Calculations on LuSbO4 (space group I4_1/amd) with hybrid DFT (HSE06) yield an elastic stiffness constant C44 of 58.96 GPa, a ν_VRH of 0.323, a vL (polycrystal) of 5.393 km s⁻¹, a polycrystalline transverse sound velocity of 2.759 km s⁻¹ and an elastic-constant Debye temperature TD of 379.2 K.
Calculations on vanadium oxyphosphate (space group P4/nmm) (starting from the P4/n structure) with DSH yield a calculated energy band gap of 4.3 eV.
Calculations on Cs2ZnGeSe4 (space group P4/nbm) with DFT (r2SCAN) yield a ΔEf of -0.9 eV/atom.
With HISS, we obtain for C5H5BrClN (space group Pca2_1) (1 GPa) (remark: doubtful) a harmonic average of the effective mass of holes over crystal directions of 3.558 m_e.
With evGW@r2SCAN, we obtain for C8H4N2 (space group P21/c) a calculated minimum direct energy gap of 6.549 eV.
Calculations on HfVF6 (space group Fm-3m) with WC yield a K0 of 84 GPa.
With DFT (PBEsol), we obtain for ordered RbNaCuSb0.5P0.5 (space group Pm) a photon energy at which the absorption coefficient reaches 10 μm⁻¹ of 1.766 eV, a reflectivity at 589 nm of 36.52 %, a n(589 nm) of 3.740, an extinction coefficient κ (λ = 589 nm) of 1.049, a n(193 nm) of 0.875 and an extinction coefficient κ (λ = 193 nm) of 1.416.
With DFT (r2SCAN), we obtain for Zr2IrAu (space group Pmc2_1) (lattice parameters set to Zr2NiAu values) a mean nearest-neighbour distance of 2.701 angstrom and a ⟨dNN⟩ (Ir site, 11-fold coordination) of 2.898 angstrom.
With DFT (PBEsol), we obtain for Al2Se3 (space group Pna21) (at 6 GPa) a volume of 20 A^3/atom. In experiments on Al2Se3 (Cc) at ambient pressure, the volume is 24.63 Å³/atom (diffraction).
Calculations on Bi4Sb3Se (space group Pm) with DFT (PBEsol) yield a calculated energy band gap of 0.0 eV.
Calculations on ordered Mg0.5Cd0.5Hg2P2 (space group C2/m) with hybrid DFT (HSE06) yield a calculated energy band gap of 0.0 eV.
Calculations on IrSeSO8 (space group Cm) with DFT-LDA yield a highest spin magnetic moment among all atomic sites of 0.549 μ_B.
With DFT (PBEsol), we obtain for Y8C2BiPb3 (space group Amm2) (+1.6% biaxial strain in the (001) plane, other dimensions held) a DOS near EF (about ±0.4 eV) of 0.448 states/eV per atom, a ΔE vs. the undeformed cell of 6.930 meV per atom and an average in-plane stress (tensile positive) of 2.597 GPa.
Calculations on dicobalt boride (space group I4/mcm) (ε_biax = +1.2% in the (001) plane) with PET-OMat-S (machine-learned potential) yield a ΔE vs. the undeformed cell of 3.363 meV per atom and an average in-plane stress (tensile positive) of 5.053 GPa.
With DFT-LDA, we obtain for TmMg3 (space group Pm-3m) a DOS near EF (about ±0.2 eV) of 4.903 states/eV per atom, an average vF of 0.870 10⁵ m/s, a spin polarization P close to the Fermi level of -84.71 % and a highest spin magnetic moment among all atomic sites of 1.244 μ_B.
With DFT (PBEsol), we obtain for LaPtAuAl2 (space group P4/nmm) a ρ_calc of 9.837 g/cc, a mean nearest-neighbour distance of 2.676 angstrom, an a-axis lattice constant of 4.370 angstrom, a unit-cell parameter c of 10.34 angstrom and a mean radius of the first coordination shell around the aluminum site of 2.559 angstrom.
With PET-OMat-S (machine-learned potential), we obtain for Hf2CoMg (space group F-43m) a ΔEf of 0.3 eV/atom.
With DFT (r2SCAN), we obtain for Ta3Ru (space group Pm-3n) a K0 of 244 GPa.
Calculations on Rb2GeBr3Cl2I (space group Cm) (Cm ordering, 60% unlike pairs) with optB88-vdW yield a median of the energy distribution of optical transitions of 6.420 eV.
With DFT (r2SCAN), we obtain for MgIn7 (space group Fm-3m) a volume of 25 A^3/atom.
Calculations on NbMo3C4 (space group Fmm2) with hybrid DFT (HSE06) yield a calculated energy band gap of 0.0 eV.
Calculations on Ba2FePbO6 (space group P4/mmm) with MACE-MPA-0 (machine-learned potential) yield a K0 of 105 GPa.
With r2SCAN+rVV10, we obtain for PbGe8C7 (space group P3m1) a mean nearest-neighbour distance of 2.005 angstrom, an a-axis lattice constant of 3.130 angstrom and a ⟨dNN⟩ (Pb site, 3-fold coordination) of 2.282 angstrom.
With DFT (r2SCAN), we obtain for Ag2HgSiSTe3 (space group Cm) a volume of 29 A^3/atom.